Simulation summary

With DFT-PBEsol, we obtain for InGa$_{3}$O$_{6}$ (space group Cm) ((010) biaxial strain, ε$_{∥}$ = +1%, ε$_{⊥}$ = 0) a theoretical E$_{gap}$ of 1.59 eV. In experiments on (In0.25Ga0.75)2O3 (alloy), the band gap is 4.55 eV (film). Calculations on Mo3WS8 (space group P-6m2) with PBE+D3(BJ) yield an electron effective mass m* of 0.59 m_e. With DFT-PBEsol, we obtain for SrZrSi2 (space group Amm2) (+1% biaxial strain in the (001) plane) a cell volume per atom of 22.0 Å³ per atom. With DFT-HSE06, we obtain for a sheet of ZrSSe a theoretical direct band gap of 1.789 eV. Calculations on lithium thiogallate (space group Fdd2) with PBE0@PBE yield a theoretical E$_{gap}$ of 4.80 eV. Experimentally, LiGaS2 (orthorhombic Pna21) has a band gap of 4.15 eV (single crystal, optical absorption). With DFT-PBE, we obtain for K2Na3I5 (space group I4/mmm) an electron effective mass m* of 0.30 m_e. Calculations on BaSnNb$_{2}$O$_{6}$ (space group P4/mmm) with DFT-PBEsol yield a mass per unit volume of 6.714 g/cm^3, a mean nearest-neighbour distance of 2.187 Å, a lattice constant a of 4.055 Å, a lattice constant c of 8.092 Å and an avg. NN distance at the Nb site (6 neighbors) of 2.026 Å. Calculations on HfSi (space group P63/mmc) (started as NiAs type) with DFT-PBEsol yield a density of electronic states g(E) within roughly 0.4 eV on either side of the Fermi level of 0.334 states/eV per atom. Calculations on W$_{4}$S$_{5}$Se$_{3}$ (space group Pm) (Pm-type order, 55% pairs of dissimilar atoms) with PBE+D3(BJ) yield a mass per unit volume of 8.538 g/cm^3, a mean nearest-neighbour distance of 2.437 Å, a lattice constant a of 5.534 Å, a lattice parameter b of 3.201 Å, a lattice constant c of 12.44 Å and a β angle of the conventional unit cell of 90.49 °. Calculations on RbKH4N2 (space group Pm) (-1.5% uniaxial strain along [100]) with DFT (LDA) yield a lattice constant a of 4.485 Å, a lattice parameter b of 3.708 Å, a lattice constant c of 6.109 Å, a mass per unit volume of 2.584 g/cm^3, a mean nearest-neighbour distance of 1.462 Å and a minimum distance from K to its nearest neighbors of 2.742 Å. Calculations on HfZrCl$_{8}$ (space group P2) with PBE+D3(BJ) yield a lattice constant a of 6.209 Å, a lattice parameter b of 7.430 Å, a lattice constant c of 6.345 Å, a mass per unit volume of 3.312 g/cm^3, a mean nearest-neighbour distance of 2.389 Å and a β angle of the conventional unit cell of 108.6 °. Calculations on BaPbZr$_{2}$O$_{6}$ (space group P4/mmm) (at a pressure of 5 GPa) with DFT-PBE yield a theoretical direct band gap of 3.515 eV. With PET-OMAD-S (machine-learned potential), we obtain for w-BN (space group P63mc) (+1.12% shear strain between [1-100] and [11-20]) a strain-induced change in total energy of 0.822 meV atom⁻¹ and a shear stress component of 4.014 GPa. With DFT-PBE, we obtain for Cd$_{3}$SeTe$_{2}$ (space group I$\bar{4}$m2) (-2.4% [100] uniaxial strain) a cell volume per atom of 34.0 Å³ per atom. Calculations on ZnGeS2 (space group P4mm, no. 99) (with the lattice vectors of ZnSnS2) with DFT (LDA) yield an average Fermi velocity of 4.590 10⁵ m/s. Calculations on ZrTi$_{2}$N$_{3}$ (space group Immm) with DFT-PBE yield a heat of formation of -1.70 eV atom⁻¹. Calculations on SnZnO$_{2}$ (space group P4mm) with HSE06@PBE yield a theoretical E$_{gap}$ of 2.23 eV. With mBJ, we obtain for GeSi$_{2}$O$_{6}$ (space group C222) (same cell size and shape as SnSi$_{2}$O$_{6}$) an electron effective mass m* of 0.58 m_e. Calculations on CdInAlO$_{4}$ (space group R3m) (+1% [0001] uniaxial strain) with DFT-PBE yield a lattice constant a of 3.349 Å, a lattice constant c of 27.54 Å, a mass per unit volume of 5.924 g/cm^3, a mean nearest-neighbour distance of 2.024 Å, a minimum distance from Al to its nearest neighbors of 1.867 Å and a largest Al–ligand distance in the first coordination shell of 1.934 Å. Calculations on GeSi$_{6}$C (space group Pm) ((010) biaxial strain, ε$_{∥}$ = +3%, ε$_{⊥}$ = 0) with DFT-PBEsol yield a strain-induced change in total energy of 23.27 meV atom⁻¹ and an average in-plane stress (tensile positive) of 6.765 GPa. With DFT-PBE, we obtain for V$_{9}$Mn$_{3}$B$_{8}$ (space group P2/m) a cell volume per atom of 9.5 Å³ per atom. With DFT-PBE, we obtain for ScGaAl2O6 (space group R3) a G$_{H}$ of 97.57 GPa, an E$_{Hill}$ of 251.4 GPa, a second-order elastic constant C$_{11}$ of 363.5 GPa, a second-order elastic constant C$_{12}$ of 155.1 GPa and a second-order elastic constant C$_{13}$ of 107.2 GPa. Calculations on Ge$_{3}$Si (space group P$\bar{4}$m2) (-1% [001] uniaxial strain) with DFT-PBE yield a min. optical phonon freq. at Γ (imag. as negative) of 80.15 1/cm. Calculations on Ca$_{5}$Ga$_{2}$As$_{6}$ (space group Pbam) ((100)-plane biaxial strain: +2.4%) with DFT-r2SCAN yield a largest Ga–ligand distance in the first coordination shell of 2.703 Å and an ε$_{zz}$ (z normal to the (100) plane) of -0.906 %. With DFT-PBE, we obtain for Sn$_{4}$CuAu$_{3}$ (space group P$\bar{3}$m1) ((0001)-plane biaxial strain: +1%) a cell volume per atom of 22.9 Å³ per atom. With DFT-r2SCAN, we obtain for SrPbTi$_{2}$O$_{6}$ (space group Pmm2) (remark: without LO-TO splitting) a highest phonon wavenumber at q = 0 (without LO–TO splitting) of 723 1/cm. Calculations on GeCTe$_{4}$ (space group C2) (at a pressure of 3 GPa) with DFT-PBE yield a density of electronic states g(E) within roughly 0.4 eV on either side of the Fermi level of 0.379 states/eV per atom. With PBE0@PBE, we obtain for a 2D sheet of Zr$_{2}$PtS$_{3}$Se$_{3}$ a valence band maximum below the vacuum level of 6.43 eV. Calculations on zinc-blende boron phosphide (space group F$\bar{4}$3m) ((001)-plane biaxial strain: +1.5%) with MACE-MPA-0 (machine-learned potential) yield a cell volume per atom of 11.8 Å³ per atom. Experimentally, unstrained BP (F-43m) has a volume of 11.68 Å³/atom (diffraction). With RPBE, we obtain for a 2D sheet of Sc$_{2}$Se$_{2}$Te a valence band maximum below the vacuum level of 5.59 eV. Calculations on TiNb$_{2}$TaC$_{4}$ (space group P2/m) with DFT-PBE yield a cell volume per atom of 11.0 Å³ per atom. Calculations on zinc-blende ZnS (space group F-43m) with DFT (LDA) (remark: doubtful: it includes the strain energy of another functional's geometry) yield an energy per atom referenced to the P63mc structure of -0.52 meV atom⁻¹.